Computed values

Q: What does PBEsol+DMFT give for trigonal CsPdO6Br [P312, trigonal] (+0.75% biaxial strain parallel to (11-20))?
A: The largest lasting magnetic moment of any d shell in the paramagnetic regime is 0.000 Bohr magnetons and the largest instantaneous d-shell magnetic moment is 1.120 Bohr magnetons.

Q: What does PBEsol give for monoclinic Tl2Te5 [C2/m, monoclinic]?
A: The ΔHf is -0.09 eV per atom.

As measured, ZnSe (F-43m) has a formation enthalpy of -163 kJ/mol, or -0.8447 eV/atom (298 K).
Q: What does r²SCAN give for ZnSe [P63/mmc]?
A: The ΔHf is -0.52 eV per atom.

Task: estimate the LDA result for orthorhombic MoPt2 [Immm, orthorhombic] (+2% biaxial strain parallel to (010)).
Answer: mean density of states in a window of roughly ±0.2 eV centred on EF 0.624 states/eV per atom and mean Fermi velocity ⟨vF⟩ 5.063 10⁵ m/s

When unstrained Rh (Fm-3m) is measured, the volume is 13.75 Å³/atom (diffraction).
Q: What does PBEsol give for Rh [Fm-3m] (+2% uniaxial strain along [110])?
A: The cell volume per atom is 13.6 Å³ per atom.

Q: What does r²SCAN give for tetragonal CaOsCoC2 [I-4m2, tetragonal]?
A: The mean density of states in a window of roughly ±0.2 eV centred on EF is 0.429 states/eV per atom, the modulus of rigidity (Hill average) is 44.09 GPa, the E_VRH is 119.0 GPa, the C11 is 274.0 GPa, the C12 is 142.8 GPa and the C13 is 58.28 GPa.

Task: estimate the HSE06 result for hexagonal Hf6SnBi2 [P-62m, hexagonal] (P-62m ordering, 50% unlike pairs).
Answer: mean density of states in a window of roughly ±0.4 eV centred on EF 0.374 states/eV per atom

Task: estimate the r²SCAN result for AgLiIn2Te4 [Aem2].
Answer: hole effective mass (harmonic mean over directions) 0.466 m0

Task: estimate the r²SCAN result for orthorhombic Si2CSn [Ama2, orthorhombic].
Answer: lattice parameter along the a axis 3.190 Å, unit-cell parameter b 11.07 Å, c-axis lattice parameter 7.794 Å, density 4.510 g cm⁻³ and mean nearest-neighbour (NN) spacing 1.990 Å

In the lab, CoSi2 (Fm-3m) shows a bulk modulus of 158 GPa (298 K, 660 Å film on Si(100), from fitted C11 and C12, Brillouin scattering).
Q: What does PBEsol give for fluorite-type cobalt disilicide?
A: The B0 is 195 GPa.

Q: What does PET-OMAD-S (machine-learned potential) give for La4Ni6Au2SiGe7 [I-42m] (-1% biaxial strain in the (001) plane)?
A: The cell volume per atom is 17.2 Å³ per atom.

Q: What does WC give for tetragonal YCd2Ga2 [I4/mmm, tetragonal]?
A: The mean density of states in a window of roughly ±0.2 eV centred on EF is 0.257 states/eV per atom.

Q: What does HSEsol give for monoclinic Sr2CaCoS6 [P2_1/c, monoclinic] (magnetic ordering: ferromagnetic)?
A: The mean density of states in a window of roughly ±0.4 eV centred on EF is 0.395 states/eV per atom, the electron spin polarization in an energy window around EF is -50.26 % and the largest atomic spin magnetic moment is 0.230 Bohr magnetons.

Q: What does CAM-B3LYP give for PbSnSSe [Pmm2]?
A: The calculated smallest valence-to-conduction band gap at the same k-point is 3.172 eV.

Q: What does r²SCAN give for tetragonal Cs5CuO2Te [P4/mmm, tetragonal]?
A: The lattice parameter along the a axis is 5.983 Å, the c-axis lattice parameter is 9.571 Å, the density is 4.303 g cm⁻³ and the mean nearest-neighbour (NN) spacing is 2.712 Å.

Q: What does HSE06 give for tetragonal Pb3GeSe4 [I4/mmm, tetragonal] (constrained to the Pb3SnSe4 lattice)?
A: The calculated smallest valence-to-conduction band gap at the same k-point is 0.663 eV and the median optical transition energy is 2.765 eV.